Q: What does HSE06 hybrid DFT give for Ti2HfCN2 (Imm2, orthorhombic)?
A: The calculated electronic band gap is 0.00 eV.

Q: What does SOGGA11-X give for MgTl2S4 (R-3m, rhombohedral)?
A: The calculated electronic band gap is 3.15 eV.

Q: What does HSEsol give for Lu6TeO12 (R-3) (on the lattice of Y6TeO12)?
A: The calculated electronic band gap is 4.57 eV.

Task: estimate the DFT (PBEsol) result for ordered Al0.5In1.5GeS (C2, monoclinic) (cell parameters taken from AlIn3Si2S2).
Answer: calculated electronic band gap 0.41 eV

Experimentally, unstrained Mo (Im-3m) has a band gap of 0 eV (a metal, no gap).
Q: What does HSE12s give for bcc molybdenum (uniaxial strain ε = +1.5% along [001])?
A: The calculated electronic band gap is 0.00 eV.

Task: estimate the DFT (PBEsol) result for GdKO2 (R-3m, rhombohedral).
Answer: calculated electronic band gap 0.62 eV

Q: What does DFT (PBEsol) give for BaAlF6 (Fm-3m, cubic)?
A: The calculated electronic band gap is 0.00 eV.

Task: estimate the BEEF-vdW result for Fr2MoCuI6 (Fm-3m, cubic) (remark: not the ground state).
Answer: calculated electronic band gap 0.20 eV